DFT results

We ran rev-vdW-DF2 on HfMo3Se2Te6 (P3m1) (uniaxial [0001] strain of -1.2%) and found that its theoretical band gap is 0.00 eV. When 1T-Se2Ti (uniaxial [11-20] strain of +1.5%) is calculated with HSE06+D3(BJ), the theoretical band gap is 0.00 eV. When unstrained Se2Ti (1T, normal state (1x1x1), P-3m1) is measured, the band gap is 0.08 eV (300 K, ARPES).